First-principles data

formula; space group; theory; volume per atom [Å3/atom]; measured
Pb2TeBr2; R-3m; vdW-DF-cx; 34.7; -
trigonal SrGe2; -; r²SCAN; 25.4; volume = 25.11 Å³/atom (diffraction)
Be4MnTi; F-43m; r²SCAN; 9.8; -
NiSiF6; R-3; GGA-PBE; 11.6; -